First-principles data

hafnium(IV) silicate (I-4m2); SevenNet-l3i5 (machine-learned potential); volume per atom: 11.5 Å³/atom; vs expt.: HfSiO4 (I41/amd): volume = 10.73 Å³/atom (diffraction)
MoPt$_{2}$ (Immm), (001) in-plane biaxial strain of -1.2%; PET-OMAD-S (machine-learned potential); volume per atom: 14.6 Å³/atom; vs expt.: unstrained MoPt2 (Immm): volume = 15.06 Å³/atom (diffraction)
CdI2-type hafnium(IV) selenide; optB88-vdW; volume per atom: 25.6 Å³/atom
ordered Ge$_{0.5}$Sn$_{0.5}$O$_{2}$ (P-4m2); DFT-PBE; volume per atom: 11.4 Å³/atom
Sn3Ge4Si3 (Cm), -2% biaxial strain in the (001) plane; DFT (LDA); volume per atom: 23.3 Å³/atom
Al$_{2}$InGa$_{3}$Sb$_{6}$ (P31m), (0001) in-plane biaxial strain of +2.4%; DFT-PBEsol; volume per atom: 30.9 Å³/atom
Y$_{3}$Ni$_{4}$In$_{4}$ (Immm); DFT-PBE; volume per atom: 20.1 Å³/atom
InSc$_{2}$AlO$_{6}$ (R3); PET-OMAD-S (machine-learned potential); volume per atom: 11.0 Å³/atom
CuCdGaO$_{3}$ (P3m1); DFT-PBEsol; volume per atom: 11.0 Å³/atom
B2 PdAl (Pm-3m), at 5 GPa; MEAM (force field); volume per atom: 12.9 Å³/atom
face-centered cubic aluminium, at 3 GPa; EAM (force field); volume per atom: 16.0 Å³/atom; vs expt.: Al (Fm-3m) at ambient pressure: volume = 16.60 Å³/atom (diffraction)
HfSiC$_{2}$ (R3m); PET-OMat-S (machine-learned potential); volume per atom: 13.4 Å³/atom
MgSnO$_{2}$ (P4/nmm); DFT-r2SCAN; volume per atom: 14.9 Å³/atom
alpha-LiSiNO; DFT-PBE; volume per atom: 10.0 Å³/atom
KHg$_{2}$ (Imma), uniaxial [100] strain of +1.2%; DFT-PBE; volume per atom: 34.6 Å³/atom; vs expt.: unstrained KHg2 (Imma): volume = 30.55 Å³/atom (diffraction)
BeMnSeS (Pmm2); DFT (LDA) (remark: not the ground state); volume per atom: 18.1 Å³/atom